{"compound": "Zr2AgAl", "space_group": "P4/mmm, tetragonal", "system": "ε_[110] = +1.5%, uniaxial", "method": "LDA", "mean Fermi velocity [10⁵ m/s]": 3.752, "energy relative to the unstrained cell [meV/atom]": 1.346, "uniaxial stress, positive in tension [GPa]": 1.675}
{"compound": "Ta3TiVN5", "space_group": "P3m1, trigonal", "method": "HSE06", "calculated band gap [eV]": 0.00}
{"compound": "BaSr3Mg2Sb4", "space_group": "Cm, monoclinic", "method": "r²SCAN", "calculated band gap [eV]": 1.26}
{"compound": "ZrTiCo2Si2", "space_group": "Imma, orthorhombic", "method": "PBEsol", "density of states within about 0.4 eV of the Fermi level [states/eV per atom]": 0.739, "shear modulus (Hill average) [GPa]": 99.85, "Young's modulus (Hill average) [GPa]": 252.0, "highest zone-centre vibration of the computed cell [cm⁻¹]": 435.8, "energy of mixing from ZrCoSi and TiCoSi in the P4/nmm structure [meV/atom]": 23.25, "Poisson's ratio (Hill average)": 0.262}
{"compound": "1T-TaSe2", "space_group": "P-3m1", "system": "-1.6% uniaxial strain along [11-20]", "method": "HSE06+D3(BJ)", "volume [Å³ per atom]": 20.0, "measured": "unstrained TaSe2 (P63/mmc): volume = 21.67 Å³/atom (diffraction)"}
{"compound": "ZnAgCu", "space_group": "I4mm, tetragonal", "method": "SOGGA", "density of states within about 0.2 eV of the Fermi level [states/eV per atom]": 0.254}
{"compound": "Mg2LuNbO6", "space_group": "R3, rhombohedral", "method": "r2SCAN+rVV10", "calculated band gap [eV]": 4.18}
{"compound": "CsRb2VO4", "space_group": "I-42m, tetragonal", "system": "at 2.5 gigapascals", "method": "PBEsol", "lowest optical phonon at the zone centre (negative if imaginary) [cm⁻¹]": 33.83, "mean electronic relative permittivity": 3.092, "long-wavelength refractive index (mean over directions)": 1.758, "birefringence (extraordinary less ordinary index)": 0.004}
{"compound": "corundum-type gallium oxide", "method": "RS-DDH", "calculated band gap [eV]": 5.36, "measured": "band gap = 5.1 eV (α, corundum)"}
{"compound": "Sr2CaPbTe4", "space_group": "P2/m, monoclinic", "method": "DD-RSH-CAM", "calculated smallest direct gap [eV]": 2.882}
{"compound": "CaMnF6", "space_group": "R-3", "system": "+1.5% biaxial strain in the (0001) plane, other dimensions held", "method": "HISS", "remark": "without LO-TO splitting", "top optical phonon [cm⁻¹]": 679}
{"compound": "CdZn3Sn2O8", "space_group": "R-3m, rhombohedral", "method": "AM05", "hole mass (harmonic mean over directions) [m_e]": 1.470}
{"compound": "Sn6Si3Ge", "space_group": "R3m, rhombohedral", "system": "ε_[11-20] = +1%, uniaxial", "method": "GFN1-xTB (tight binding)", "volume [Å³ per atom]": 28.9}
{"compound": "Hf4InC2Se", "space_group": "P-6m2, hexagonal", "method": "r2SCAN+rVV10", "volume [Å³ per atom]": 16.6}
{"compound": "Ga6SbAs5", "space_group": "Cm, monoclinic", "method": "r2SCAN0", "calculated band gap [eV]": 1.52}
{"compound": "2H-niobium disulfide", "system": "shear strain of +6.75% between the [1-100] and [0001] directions", "method": "MS1", "density of states within about 0.2 eV of the Fermi level [states/eV per atom]": 0.888}
{"compound": "Mg5PdGa", "space_group": "P4/mmm", "method": "PET-MAD-S 1.6 (machine-learned potential)", "lowest optical phonon at the zone centre (negative if imaginary) [cm⁻¹]": 100.8}
{"compound": "Pb2SnSSe2", "space_group": "P-3m1, trigonal", "system": "+2% (10-10) biaxial strain", "method": "r²SCAN", "remark": "without LO-TO splitting", "top optical phonon [cm⁻¹]": 199}
{"compound": "Au2CdSiSe2Te2", "space_group": "C2, monoclinic", "method": "HSE06", "calculated smallest direct gap [eV]": 1.374}
{"compound": "Zr2TiFe3", "space_group": "R-3m", "method": "PBEsol", "density of states within about 0.2 eV of the Fermi level [states/eV per atom]": 0.900, "spin polarisation near the Fermi level [%]": -18.66, "shear modulus (Hill average) [GPa]": 57.19, "Young's modulus (Hill average) [GPa]": 153.2, "elastic constant C11 [GPa]": 275.7, "elastic constant C12 [GPa]": 114.7}
{"compound": "PtCoSi2", "space_group": "P21", "method": "mBEEF", "remark": "doubtful: it includes the strain energy of another functional's geometry", "energy of formation [eV per atom]": -0.41}
{"compound": "KGaS2", "space_group": "I4/mcm", "method": "HISS", "mean electron mass [electron masses]": 0.42}
{"compound": "SrMgNI", "space_group": "P63mc, hexagonal", "method": "r²SCAN", "volume [Å³ per atom]": 22.0}
{"compound": "AuGeSb", "space_group": "P213, cubic", "method": "r²SCAN", "remark": "without LO-TO splitting", "top optical phonon [cm⁻¹]": 200}